{"compound": "InSbSe3", "space_group": "R3m, rhombohedral", "method": "PET-OMAD-S+D3(BJ) (machine-learned potential)", "shear modulus (Hill average) [GPa]": 21.30, "Young's modulus (Hill average) [GPa]": 55.86, "elastic constant C11 [GPa]": 87.12, "elastic constant C12 [GPa]": 39.76, "elastic constant C13 [GPa]": 34.37, "elastic constant C33 [GPa]": 61.63}
{"compound": "copper iron selenide", "space_group": "P3m1, trigonal", "method": "PET-OMat-S (machine-learned potential)", "volume [Å³/atom]": 21.4, "lab value": "CuFeSe2 (P-42c): volume 21.12 Å³/atom (diffraction)"}
{"compound": "GaBP2", "space_group": "P3m1, trigonal", "method": "MACE-MPA-0 (machine-learned potential)", "lowest optical phonon at the zone centre (negative if imaginary) [cm⁻¹]": 120.7}
{"compound": "LuCuO2", "space_group": "R-3m, rhombohedral", "system": "at 1.5 GPa", "method": "PBEsol", "volume [Å³/atom]": 14.2}
{"compound": "BaPt5", "space_group": "P6/mmm, hexagonal", "system": "-0.5% biaxial strain in the (0001) plane", "method": "PBE", "volume [Å³/atom]": 19.7}
{"compound": "Bi3GaSe3Te3", "system": "ultrathin sheet, on the lattice of Bi3SbSe3Te3", "method": "LDA", "electron affinity [eV]": 5.20}
{"compound": "molybdenum disulfide", "system": "ultrathin sheet, +1.2% biaxial strain in its plane", "method": "PBE", "electron affinity [eV]": 4.47}
{"compound": "Al4S3Se3", "space_group": "P2/m", "method": "PBE+D3(BJ)", "shortest distance from Se to its first shell of neighbours [Å]": 2.433, "longest distance from Se to its first shell of neighbours [Å]": 2.706}
{"compound": "Sc3TiN4", "space_group": "Pm-3m", "method": "RPBE", "lowest optical phonon at the zone centre (negative if imaginary) [cm⁻¹]": 197.1}
{"compound": "As3In2GaSe6Te3", "system": "ultrathin sheet", "method": "HSE06", "remark": "doubtful", "ionization potential [eV]": 5.06}
{"compound": "Ga3Al2P4As", "space_group": "Cm, monoclinic", "method": "GLLB-SC", "calculated smallest direct gap [eV]": 2.832}
{"compound": "SnMgGe2N4", "space_group": "Cm, monoclinic", "method": "PBE", "hole mass (harmonic mean over directions) [m_e]": 0.798}